At the DFT-PBEsol level, TiSiC2 [No. 160] shows an E_form of -0.07 eV atom⁻¹. According to DFT (r2SCAN), a neutral missing Pd atom in Ti2IrPdSi4 [No. 6] (32-atom simulation cell) has a density of states within about 0.4 eV of the Fermi energy of 0.443 states/eV per atom. According to DFT-PBEsol, a (100)-oriented surface of TaGa2Al [No. 119] (3.8-Å-thick slab) has a surface energy σ of 1.96 J m-2. As measured, CuInS2 (I-42d) has a band gap of 1.57 eV. At the DFT-PBEsol level, CuInS2 [P63/mmc] shows a calculated largest spacing between adjacent energy levels near the Fermi level of 0.936 eV and a calculated HOMO-LUMO gap of 0.936 eV. Experiment gives BN (hexagonal (layered), P63/mmc) a smallest direct gap of 6.42 eV (film, 300 K, photocurrent excitation spectroscopy). According to HSE06@PBE, a (110)-oriented surface of zinc-blende boron nitride (11.5-Å-thick slab) has a calculated min. direct gap of 4.532 eV. At the RPBE level, SrCaC2O6 [Pmc21] shows a calculated largest spacing between adjacent energy levels near the Fermi level of 4.929 eV and a calculated HOMO-LUMO gap of 4.929 eV. According to DFT-PBE, neutral Ir on the Fe site in FeIrMn2 [No. 225] (32-atom simulation cell) has a density of states within about 0.4 eV of the Fermi energy of 0.948 states/eV per atom, a spin polarisation near the Fermi level of 66.19 %, a total spin magnetic moment of the cell of 57.28 Bohr magnetons and a largest on-site spin moment of 2.734 Bohr magnetons. At the LDA (VWN) level, a sheet of 1T-TaS2 [P-3m1] (5 layers) shows a density of states within about 0.2 eV of the Fermi energy of 0.537 states/eV per atom. According to DFT (LDA), Si7Ge [No. 215] has an aggregate shear-wave velocity VS of 4.799 km/s and a θD from elastic constants of 584.2 K. According to hybrid DFT (HSE06), CdHgSSe [No. 160] has a calculated min. direct gap of 0.837 eV. According to LDA (VWN), hafnium titanate [No. 109] (remark: doubtful: it includes the strain energy of another functional's geometry) has a mixing energy relative to TiO2 and HfO2 in the P42/mnm structure of 21.63 meV atom⁻¹. At the DFT-PBEsol level, HfGe2SiO8 [No. 65] shows an E_form of -2.42 eV atom⁻¹. At the revPBE level, a (11-20)-oriented surface of GaAl2P3 [No. 156] (5.8-Å-thick slab) (remark: doubtful: it includes the strain energy of another functional's geometry) shows a surface energy σ of 0.83 J m-2. According to DFT (r2SCAN), a (0001)-oriented surface of TaCo3 [No. 166] (16.4-Å-thick slab) has a net spin moment of 0.52 μ_B/atom. At the DFT-PBEsol level, a neutral missing N atom (site 5 of 8) in GeSi5N8 [No. 6] (28-atom simulation cell) (remark: doubtful) shows a total spin magnetic moment of the cell of 0.500 Bohr magnetons and a largest on-site spin moment of 0.076 Bohr magnetons. At the DFT-PBE level, SnGeSTe [No. 8] shows a lattice parameter a of 7.569 angstrom, a unit-cell edge length b of 4.174 angstrom, a lattice parameter c of 7.187 angstrom, a theoretical density of 5.397 g/cm3, a mean nearest-neighbour distance of 2.676 angstrom and a conventional unit-cell parameter β of 107.9 deg.